DFT results

| Compound | Space group | System | Theory | Remark | E_vac − E_CBM [eV] | measured |
|---|---|---|---|---|---|---|
| FeAsS | P21/c | (010) surface, 5.6 Å film | DFT-PBEsol | doubtful | 4.75 | - |
| ordered BiSbTe1.5Se1.5 | - | 2D sheet | LDA+SOC | - | 5.33 | - |
| YAlO3 | - | (11-20) film, about 8 Å thick (on the ordered crystal's own axes), with Se for the outermost O | DFT-PBEsol | - | 4.39 | - |
| CuPt-ordered InP0.5As0.5 | No. 160 | (11-20) face, thickness t = 4.2 Å | DFT-PBEsol | - | 3.64 | - |
| orthorhombic SiO2 | No. 33 | (010) face, thickness t = 7.1 Å | HSE06@PBE | - | 4.00 | SiO2 (phase not stated): electron affinity 0.9 eV |
| β-Ga2O3 | - | (100) face, thickness t = 17.9 Å | PBE0@PBE | - | 4.04 | electron affinity 4 eV (single crystal, (100) face, photoemission spectroscopy) |
| gamma-LiAlO2 | - | (001) face, thickness t = 9.4 Å | DFT (LDA) | - | 2.83 | - |
| beta-Ge3N4 | - | (0001) face, thickness t = 6.2 Å | DFT-PBEsol | - | 5.25 | - |
| monoclinic Mg5ZnO6 | No. 12 | (100) face, thickness t = 12.7 Å | DFT-PBEsol | - | 1.88 | - |
| wurtzite MgSe | - | (11-20) face, thickness t = 4.2 Å | optB88-vdW | - | 3.22 | - |
| orthorhombic YSc2N3 | No. 71 | (010) face, thickness t = 9.4 Å | DFT-HSE06 | - | 2.70 | - |
| ordered Sn0.5Si0.25Ge0.25Se0.5S1.5 | - | 2D sheet | PBEsol+D3(BJ) | - | 5.57 | - |
| monoclinic ordered ZnS0.6Te0.4 | No. 5 | (100) face, thickness t = 13.4 Å | DFT-PBEsol | - | 4.26 | - |
| monoclinic ordered In0.5Ga0.5Se0.5Te0.5 | No. 8 | 2D sheet, layer number N = 1 | optB88-vdW | - | 4.39 | - |
| wurtzite ZnO | No. 186 | (10-10) face, thickness t = 11.2 Å | DFT (LDA) | - | 5.36 | electron affinity 4.6 eV ((10-10) face) |
| tetragonal Li4PH | No. 88 | (001) face, thickness t = 6.0 Å | MS2 | - | 1.56 | - |
| rhombohedral SnBiSbTe4 | No. 160 | 2D sheet, thickness of 2 layers | rev-vdW-DF2 | doubtful | 4.59 | - |
| rhombohedral PbBi2Te4 | No. 160 | 2D sheet, layer number N = 1 | DFT-HSE06 | doubtful: the step to a band edge, which was taken from another method's bands, may not hold here | 5.54 | - |
| TiO2-II | Pbcn | (001) surface, 9.8 Å film | revPBE | - | 4.24 | TiO2 (phase not stated): electron affinity 4 eV |
| YScN2 | - | slab model of the (110) surface, film thickness ~10 Å, {100}-oriented with respect to the parent cubic axes, In in place of the outermost Y | DFT-PBE | - | 3.80 | - |
| skippenite (Bi2Se2Te) | - | 2D sheet, thickness of 2 layers | DFT-PBE | - | 4.80 | - |
| monoclinic ordered Ga0.75Al0.25P0.25As0.75 | No. 8 | (010) face, thickness t = 7.9 Å | DFT-r2SCAN | - | 4.02 | - |
| InAl4P3As2 | Cm | (010) surface, 6.0 Å film | PBE+D4 | - | 5.06 | - |
| tetragonal Na6PbO5 | No. 107 | (100) face, thickness t = 7.8 Å | DFT-PBE | - | 3.54 | - |